formula, space group, system, method, remark, result, measured
cubic Mn₃Ge, Pm3̄m, -, WC, -, mean density of states in a window of roughly ±0.2 eV centred on EF 1.107 states/eV per atom; spin polarization P close to the Fermi level 62.58 %; highest spin magnetic moment among all atomic sites 1.659 Bohr magnetons, "ordered moment 0.87 μB (powder, for Mn, saturation magnetisation per Mn)"
tetragonal Bi₂O₂Se, I4/mmm, -, PET-OMAD-S (machine-learned potential), -, average volume per atom 18.2 Å³/atom, volume 18.49 Å³/atom (diffraction)
tetragonal Cd₅S₂Se₂Te, I4̄m2, -, DFT-r2SCAN, -, electron band mass 0.11 m_0, -
hexagonal SnGe, P6₃mc, -, MACE-MPA-0 (machine-learned potential), -, average volume per atom 28.6 Å³/atom, -
rhombohedral K₂ClI (112̄0), R3̄m, 11.4 Å film, WC, -, surface energy γ 0.24 J/m², -
AlN, F-43m, "(110) surface, 15.6 Å film", DFT (LDA), doubtful: it includes the strain energy of another functional's geometry, surface energy γ 2.53 J/m², -
SiSn, Cm, "Ge substituting for Si (site 5 of 5), 1 in 15", DFT-PBE, -, ΔE_sub -0.22 eV, -
BiInSe₃, -, "neutral indium vacancy in a sheet, 35-atom cell", DFT-PBEsol, -, out-of-plane distance between the outermost atoms 6.655 angstrom; mean radial displacement of the defect's first coordination shell (positive outward) -0.107 angstrom; maximum host-atom displacement 0.313 angstrom, -
Ba3In2O6, I4/mmm, "(101) surface, 4.1 Å film", DFT-PBEsol, -, surface energy γ 0.71 J/m², -
MgHg₂, -, "(001)-cut slab, about 14 Å thick (on the ordered crystal's own axes)", DFT-r2SCAN, -, work function Φ 4.04 eV, -
tetragonal ScTaO₄ (110), I4₁md, 4.8 Å film, DFT-PBEsol, -, average nearest-neighbour interatomic distance 1.897 angstrom; extent of the slab's atomic coordinates along the surface normal 4.366 angstrom; minimum interatomic distance 1.841 angstrom, -
monoclinic NaSbO₂ (001), C2/c, 8.7 Å film, DFT (LDA), -, electron affinity χ 3.19 eV, -